formula  symmetry  system  method  remark  result  lab value
Cr4Mg  I4/m  -  HSEsol+SOC  -  density of electronic states g(E) within roughly 0.2 eV on either side of the Fermi level 0.447 states/eV per atom  -
Pb2MgZnSe4  Pmmm  on the lattice of Pb2CdZnSe4  WC  -  density of electronic states g(E) within roughly 0.2 eV on either side of the Fermi level 0.164 states/eV per atom  -
ScTi2N3  P-3m1  -  r²SCAN+SOC  -  density of electronic states g(E) within roughly 0.2 eV on either side of the Fermi level 0.320 states/eV per atom  -
titanium (Ti)  Fm-3m  -  DFT (LDA)  -  density of electronic states g(E) within roughly 0.2 eV on either side of the Fermi level 1.586 states/eV per atom; Fermi velocity averaged over the Fermi surface 3.772 10⁵ m/s; G_VRH 35.48 GPa; Hill Young's modulus EH 97.13 GPa; elastic stiffness coefficient c11 147.6 GPa; elastic stiffness coefficient c12 111.2 GPa  Ti (P63/mmc): shear modulus = 45 GPa (298 K, annealed), Young's modulus = 120 GPa (typical value)
BaHg4Sb2  C2/m  -  AM05  -  density of electronic states g(E) within roughly 0.2 eV on either side of the Fermi level 0.388 states/eV per atom  -
Ni2V2Si3Ge  P4mm  -  optPBE-vdW  -  density of electronic states g(E) within roughly 0.2 eV on either side of the Fermi level 0.718 states/eV per atom  -
MgLuPd₄In₂  R-3m  +1.5% [0001] uniaxial strain, lateral dimensions fixed  v2-sregTM  -  density of electronic states g(E) within roughly 0.2 eV on either side of the Fermi level 0.377 states/eV per atom  -
cubic SrRuO3  Pm-3m  -  DFT (LDA)  -  density of electronic states g(E) within roughly 0.2 eV on either side of the Fermi level 0.826 states/eV per atom; spin polarisation of the electronic states near the Fermi level 12.65 %; largest atomic spin magnetic moment 0.661 μB  SrRuO3 (Pnma): ordered moment = 1.4 μB (for Ru, neutron powder diffraction)
Rb₂NbCl₆  Fm-3m  -  DFT (PBEsol)  -  density of electronic states g(E) within roughly 0.2 eV on either side of the Fermi level 1.064 states/eV per atom; G_VRH 7.47 GPa; Hill Young's modulus EH 19.04 GPa; elastic stiffness coefficient c11 21.06 GPa; elastic stiffness coefficient c12 10.54 GPa; elastic stiffness coefficient c44 9.45 GPa  -
Hf₃Rh₄Ni  P4/mmm  -  revTPSS  doubtful: the average over energy may be far from the value at the Fermi level itself, and can even change the other way  density of electronic states g(E) within roughly 0.2 eV on either side of the Fermi level 0.410 states/eV per atom  -
AuSbS  C2/m  -  DFT (r2SCAN)  -  density of electronic states g(E) within roughly 0.2 eV on either side of the Fermi level 0.201 states/eV per atom  -
WCrNi  Imma  +2% (010) biaxial strain  DFT (PBEsol)  -  density of electronic states g(E) within roughly 0.2 eV on either side of the Fermi level 1.152 states/eV per atom; E_strained − E_unstrained 12.82 meV atom⁻¹; average in-plane stress (σxx + σyy)/2 (tensile > 0) 8.139 GPa  -
Mn₂CoSn₃  Cmmm  -  PBEsol+SOC  -  density of electronic states g(E) within roughly 0.2 eV on either side of the Fermi level 0.718 states/eV per atom; largest atomic spin magnetic moment 2.201 μB; maximum magnitude of the site-projected orbital moment 0.049 μB  -
B2 NiMn  Pm-3m  +0.5% biaxial strain in the (001) plane  DFT (r2SCAN)  -  density of electronic states g(E) within roughly 0.2 eV on either side of the Fermi level 0.519 states/eV per atom; Fermi velocity averaged over the Fermi surface 4.218 10⁵ m/s; spin polarisation of the electronic states near the Fermi level -38.31 %; largest atomic spin magnetic moment 3.889 μB; orbital moment of the most magnetic element 0.002 μB; E_strained − E_unstrained 0.382 meV atom⁻¹  -
MoPt₅  P4/mmm  -  MS1  -  density of electronic states g(E) within roughly 0.2 eV on either side of the Fermi level 1.108 states/eV per atom  -
Ir₃CuAl₃  R3m  -3.6% (10-10) biaxial strain  DFT (r2SCAN)  -  density of electronic states g(E) within roughly 0.2 eV on either side of the Fermi level 0.554 states/eV per atom; E_strained − E_unstrained 52.25 meV atom⁻¹; average in-plane stress (σxx + σyy)/2 (tensile > 0) -17.63 GPa  -
fcc copper  -  -  AM05  -  density of electronic states g(E) within roughly 0.2 eV on either side of the Fermi level 0.298 states/eV per atom; Fermi velocity averaged over the Fermi surface 10.84 10⁵ m/s; G_VRH 63.96 GPa; Hill Young's modulus EH 171.2 GPa; elastic stiffness coefficient c11 219.1 GPa; elastic stiffness coefficient c12 154.5 GPa  shear modulus = 46 GPa (fcc), Young's modulus = 117 GPa (hard temper), C11 = 169 GPa, C12 = 121.4 GPa (single crystal, 300 K)
LaCeCu₂Si₂  P-3m1  -  DFT (PBEsol)  -  density of electronic states g(E) within roughly 0.2 eV on either side of the Fermi level 1.362 states/eV per atom; spin polarisation of the electronic states near the Fermi level 37.05 %; largest atomic spin magnetic moment 0.395 μB  -
NbWMoSe6  P3m1  on the lattice of NbWMoS6  vdW-DF3-opt1  -  density of electronic states g(E) within roughly 0.2 eV on either side of the Fermi level 0.318 states/eV per atom  -
Sc₅HfAg₄  P4/mmm  -  hybrid DFT (HSE06)  -  density of electronic states g(E) within roughly 0.2 eV on either side of the Fermi level 0.649 states/eV per atom  -
CaPdPO₆  P312  -3.6% (0001) biaxial strain  DFT (r2SCAN)  doubtful: the average over energy may be far from the value at the Fermi level itself, and can even change the other way  density of electronic states g(E) within roughly 0.2 eV on either side of the Fermi level 0.647 states/eV per atom  -
copper difluoride (CuF₂)  P4₂/mnm  -  DFT (PBEsol)  -  density of electronic states g(E) within roughly 0.2 eV on either side of the Fermi level 1.067 states/eV per atom  -
cubic perovskite LaCuO₃  -  -  LDA (VWN)  -  density of electronic states g(E) within roughly 0.2 eV on either side of the Fermi level 0.229 states/eV per atom  -
La4SbP2Te  P2/m  on the lattice of La4SbP2Se  DFT (r2SCAN)  -  density of electronic states g(E) within roughly 0.2 eV on either side of the Fermi level 0.306 states/eV per atom; G_VRH 41.79 GPa; Hill Young's modulus EH 106.5 GPa; Poisson's ratio (Hill) 0.274; polycrystalline P-wave velocity 4.718 km/s; S-wave velocity of the polycrystalline material 2.632 km/s  -
MgNi₄Ga₃  R-3m  pressurized to 8 GPa  DFT (PBEsol)  -  density of electronic states g(E) within roughly 0.2 eV on either side of the Fermi level 0.427 states/eV per atom  -
ScHfCoNi  F-43m  -  TASK  -  density of electronic states g(E) within roughly 0.2 eV on either side of the Fermi level 0.718 states/eV per atom; Fermi velocity averaged over the Fermi surface 4.773 10⁵ m/s  -
Pb₅Bi₂OSe  P4/mmm  -  DFT (r2SCAN)  -  density of electronic states g(E) within roughly 0.2 eV on either side of the Fermi level 0.189 states/eV per atom; G_VRH 19.77 GPa; Hill Young's modulus EH 52.45 GPa; elastic stiffness coefficient c11 86.40 GPa; elastic stiffness coefficient c12 30.51 GPa; elastic stiffness coefficient c13 29.99 GPa  -
Cs₂ZnCl₃F₂  Amm2  -0.5% [010] uniaxial strain  DFT (r2SCAN)  -  density of electronic states g(E) within roughly 0.2 eV on either side of the Fermi level 0.980 states/eV per atom  -
CaLaAg₂Pb₂  P-3m1  -  DFT (LDA)  -  density of electronic states g(E) within roughly 0.2 eV on either side of the Fermi level 0.370 states/eV per atom  -
Si5C2Sn3  Cm  -  OFR2  -  density of electronic states g(E) within roughly 0.2 eV on either side of the Fermi level 0.195 states/eV per atom  -
ZrIrCo₄  F-43m  +1.5% [001] uniaxial strain  OFR2  -  density of electronic states g(E) within roughly 0.2 eV on either side of the Fermi level 1.137 states/eV per atom; spin polarisation of the electronic states near the Fermi level -60.54 %; largest atomic spin magnetic moment 1.537 μB  -
YSc₂InC  P4/mmm  -  mBEEF  -  density of electronic states g(E) within roughly 0.2 eV on either side of the Fermi level 0.139 states/eV per atom  -